First-principles data

ZnPb2S3 (Immm, No. 71) was studied in HSE06, where its calculated VBM–CBM gap equals 0.69 eV. InGa4PAs4 (R3m, No. 160) (external pressure of 1 GPa) was studied in HSE06, where its volume equals 23.2 Å³/atom. NbAgCo4 (F-43m, No. 216) was studied in r2SCAN+SOC, where its calculated VBM–CBM gap equals 0.00 eV. Within HSE06, Cs3KMoWO8 (P3m1, No. 156) is found to have a ρ_calc of 4.425 g/cm^3, a mean nearest-neighbor separation of 2.101 Å, an a-axis lattice constant of 6.589 Å, a cell length c of 8.439 Å and an average K-site bond length (6 nearest neighbors) of 2.761 Å. Within PBEsol, In3GaP2Sb2 (Cm, No. 8) is found to have a Debye temperature from elastic constants of 245.7 K. Within PBEsol, BaCa3Se4 (P4/mmm, No. 123) (remark: without LO-TO splitting) is found to have a highest-frequency Γ mode without LO–TO splitting of 228 cm⁻¹. Within r2SCAN, CsBaCO3F (P-6m2, No. 187) is found to have a volume of 19.8 Å³/atom. Zn2PN3 (Cmc2_1, No. 36) ([100] axis strained uniaxially by +1%) was studied in r2SCAN, where its a-axis lattice constant equals 9.422 Å, its b lattice parameter equals 5.430 Å, its cell length c equals 4.922 Å, its ρ_calc equals 5.374 g/cm^3, its mean nearest-neighbor separation equals 1.758 Å and its shortest bond length from P to its first coordination sphere equals 1.615 Å. In the lab, Zn2PN3 (Cmc21) shows a = 9.378, b = 5.477, c = 4.924 Å (powder X-ray diffraction, on the paper's own axes). Within r2SCAN+D3(BJ)-ATM, Ca2Y4SO7 (R3m, No. 160) (with the lattice vectors of Ca2In4SO7) (remark: without LO-TO splitting) is found to have a highest-frequency Γ mode without LO–TO splitting of 606 cm⁻¹. Within DD-PBE0, NaYIn2Cl6 (R3) is found to have a calculated VBM–CBM gap of 5.65 eV. Within r2SCAN, LuYTl2Te3S (Pm) (on the lattice of LaYTl2Te3S) is found to have a lowest q = 0 optical phonon frequency ν_opt (minus sign if imaginary) of 24.88 cm⁻¹, an average electronic part of the relative permittivity of 7.686 and a polarization-averaged long-wavelength refractive index of 2.772. Al3BN2P2 (P-4m2, No. 115) (external pressure of 12 GPa) was studied in MS2, where its calculated VBM–CBM gap equals 0.54 eV. Within PBEsol, In2Al4N3As3 (P3m1) is found to have a volume of 17.7 Å³/atom. PtAu3 (C2/m, No. 12) ((001)-plane biaxial strain: +2.4%, cell clamped out of plane) was studied in SG4, where its mean magnitude of the group velocity on the Fermi surface equals 7.319 10⁵ m/s, its E(ε) − E(0) equals 22.70 meV atom⁻¹ and its average in-plane stress (σ_xx + σ_yy)/2 (tensile > 0) equals 8.720 GPa. PdAuZn10 (C2/m, No. 12) was studied in PET-OMat-S (machine-learned potential), where its K_0 equals 85 GPa. CaMgYZn (P4mm, No. 99) was studied in PBEsol (remark: doubtful), where its density of electronic states g(E) within roughly 0.2 eV on either side of the Fermi level equals 0.863 states/eV per atom.